Simulation summary

* Sr2CoSi2O7 (space group P-42_1m), neutral O vacancy (V_O): r2SCAN+U change in total cell magnetization due to one vacancy 0.00 μB
* Sr8Pd23PtO32 (space group I-4m2), (100) surface: DFT (r2SCAN) specific surface energy 1.88 J m-2
* SrPd2In (space group P6_3/mmc): DFT (r2SCAN) atomic volume 23.7 Å^3/atom
* VNiGa (space group P6_3/mmc): DFT (r2SCAN) E_f -0.35 eV per atom
* CaHfN2 (space group R-3m): hybrid DFT (HSE06) calculated VBM–CBM gap 1.46 eV
* Cs6PdSn2 (space group R-3m): DFT (r2SCAN) E_f -0.14 eV per atom
* KCu2AsS3 (space group P-1), (010) surface plane: DFT (r2SCAN) IP 4.98 eV
* Cu3Au4 (space group I4/mmm), (001) surface plane: DFT (r2SCAN) specific surface energy 0.99 J m-2
* Hg2WO4 (space group C2/c): DFT (r2SCAN) total magnetic moment per atom 0.00 μ_B/atom
* Y2MoO5 (space group Pnma): DFT (r2SCAN) E_f -3.16 eV per atom
* Ag2HgGeTe3Se (space group Cm): HSE06+D3 calculated VBM–CBM gap 0.61 eV
* AgPbBr3 (space group Cmcm), (021) surface: r2SCAN+rVV10 (remark: may be polar) specific surface energy 0.50 J m-2
* trirutile MgSb2O6: DFT (r2SCAN) atomic volume 11.2 Å^3/atom; vs lab value: volume 10.97 Å³/atom (diffraction)
* BiScO4 (space group P2/c), (101) surface plane: DFT-PBEsol IP 5.77 eV
* La2ZnNiO6 (space group R-3), (0001) surface plane, spin polarization neglected: DFT (r2SCAN) specific surface energy 1.47 J m-2
* PtO2 (space group Pa-3), (111) surface plane: RPBE DFT-RPBE OH adsorption energy 0.86 eV, DFT-RPBE OOH adsorption energy 3.81 eV, E_ads(OH) − E_ads(OOH) (RPBE) -2.951 eV
* CaAl2O4 (space group P6_322): G₀W₀@r2SCAN quasi-particle gap from single-shot GW 6.07 eV
* Li2SrSiS4 (space group I-42m): hybrid DFT (HSE06) total magnetic moment per atom 0.00 μ_B/atom
* TaNb2C2 (space group Immm): DFT (r2SCAN) total magnetic moment per atom 0.00 μ_B/atom
* Li5Cu2Ge2 (space group P-3m1): DFT (r2SCAN) E_f -0.32 eV per atom
* ScTi2N3 (space group C2/m): DFT (r2SCAN) shear modulus 192 GPa, elastic modulus 464 GPa
* Ga7BN8 (space group Cm): DFT (r2SCAN) bulk elastic modulus 209 GPa
* CaPtSb (space group F-43m): r2SCAN+rVV10 total magnetic moment per atom 0.00 μ_B/atom
* Ca7NbSi2N9 (space group P2_1/m): hybrid DFT (HSE06) calculated lowest direct bandgap 3.16 eV